Simulation summary

| compound | space group | case | experiment | functional | remark | result |
|---|---|---|---|---|---|---|
| VGeSi | I4mm | - | - | PET-OMat-S (machine-learned potential) | - | elastic constant C44 153.3 GPa; Poisson's ratio (Hill average) 0.222 |
| NiVSbO6 | Cc | - | - | DFT (PBEsol) | not the ground state; doubtful: the gap is so narrow that the bands may be inverted | hole mass (harmonic mean over directions) 3.172 m_e |
| VSe2 | - | isolated sheet | - | DFT (PBE) | - | density of states within about 0.2 eV of the Fermi level 0.476 states/eV per atom; spin polarisation near the Fermi level -9.78 %; mean in-plane Young's modulus of the sheet 65.33 N/m; largest spin moment on one atom 0.729 μB |
| Hf3NbO8 | P-4m2 | - | - | DFT-LDA | doubtful | density of states within about 0.4 eV of the Fermi level 0.259 states/eV per atom |
| CdPbAs2 | Aem2 | - | - | SCAN | doubtful: it includes the strain energy of another functional's geometry | formation energy 0.00 eV/atom |
| CdGa2As2 | Cmmm | - | - | r2SCAN+D3(BJ) | - | volume 20.3 Å³/atom |
| TiGe2O6 | C2 | uniaxial strain ∥ [001]: +3% | - | GLLB-SC | - | electron effective mass 1.46 m_e |
| InAlO3 | C2/m | - | - | DFT (PBEsol) | - | volume 11.1 Å³/atom |
| GeBiSbTe4 | - | isolated sheet, +1% in-plane uniaxial strain perpendicular to the shortest lattice vector | - | DFT (PBE) | - | energy relative to the unstrained cell 0.490 meV/atom; uniaxial stress, positive in tension 0.774 N/m |
| cubic perovskite CsHgF3 | - | biaxially strained by -1% in the (001) plane | - | DFT (PBE) | - | energy relative to the unstrained cell 1.118 meV/atom; mean in-plane stress, positive in tension -0.882 GPa |
| ferroelectric LiNbO3 | - | biaxially strained by +3% in the (0001) plane | unstrained LiNbO3 (R3c): optical gap = 3.8 eV (optical absorption) | DFT-LDA | - | computed band gap 3.35 eV |
| Co2V4Si5 | Ibam | - | - | DFT (PBE) | - | largest spin moment on one atom 0.240 μB |
| Sc2MgCdIn2O8 | Pm | - | - | r2SCAN meta-GGA | - | computed band gap 2.13 eV |
| LiPN2 | I-42d | -1.5% biaxial strain in the (001) plane | - | DFT (PBE) | - | hole mass (harmonic mean over directions) 1.387 m_e; energy relative to the unstrained cell 2.196 meV/atom; mean in-plane stress, positive in tension -2.422 GPa |
| SiGe3C4 | P-43m | +1% uniaxial strain along [001] | - | AM05 | - | electron effective mass 0.39 m_e |
| Be10ZnCdO12 | P1 | +2% biaxial strain in the (010) plane | - | DFT (PBE) | - | electron effective mass 0.57 m_e |
| Sr2GeCrO6 | P-3m1 | - | - | HSE03 | - | magnetic moment 0.20 μB/atom |
| Pb2SnTiO6 | P4/mmm | - | - | MACE-MPA-0 (machine-learned potential) | without LO-TO splitting | highest zone-center phonon 704 cm-1 |
| Ce2InO2 | I4/mmm | - | - | DFT (PBE) | - | density of states within about 0.2 eV of the Fermi level 1.347 states/eV per atom |
| CuAl2-type Cr2B | - | - | - | DFT (PBEsol) | - | density of states within about 0.2 eV of the Fermi level 0.866 states/eV per atom |
| In3PAsSb | Imm2 | - | - | r2SCAN+D3(BJ) | - | bulk modulus 58 GPa |
| SbTaP2I2 | P-6m2 | pressure: 0.5 GPa | - | DFT (PBEsol) | - | computed band gap 0.00 eV |
| Co4Hf4Si7 | I4/mmm | uniaxial strain ∥ [001]: +1% | - | LAK | - | density of states within about 0.4 eV of the Fermi level 0.388 states/eV per atom |
| HgZnGa4S8 | C2 | at 1.5 GPa | - | HSE06@PBE | - | computed band gap 2.67 eV |
| Ba4HfSnPb2O12 | P4/mmm | - | - | MACE-MPA-0 (machine-learned potential) | - | volume 15.6 Å³/atom |
| Bi2Te2S | - | isolated sheet, in-plane strain: +1%, biaxial | - | DFT (PBE) | - | ionization potential 5.56 eV |
| MnFeNi4Pd2 | P-4m2 | - | - | PET-OMat-S (machine-learned potential) | - | lowest optical phonon at the zone centre (negative if imaginary) 112.8 cm⁻¹ |
| Li6SiCrO8 | Pm | - | - | DFT (PBE) | doubtful | computed smallest direct gap 1.428 eV |
| TiMoN2 | P-6m2 | pressure: 9 GPa | - | r2SCAN meta-GGA | - | volume 9.6 Å³/atom |
| B2NP | P3m1 | - | - | PBE+D3(BJ) | - | computed band gap 0.00 eV |
| beta-Si3N4 | P63/m | +1% biaxial strain in the (0001) plane | unstrained Si3N4 (P63/m): volume = 10.40 Å³/atom (295 K, diffraction) | PET-OMat-S+D3(BJ) (machine-learned potential) | - | volume 10.6 Å³/atom |
| CoNiGeSi | P2_1 | biaxially strained by +1.6% in the (001) plane | - | DFT (PBE) | - | density of states within about 0.2 eV of the Fermi level 0.504 states/eV per atom; energy relative to the unstrained cell 4.171 meV/atom; mean in-plane stress, positive in tension 3.389 GPa |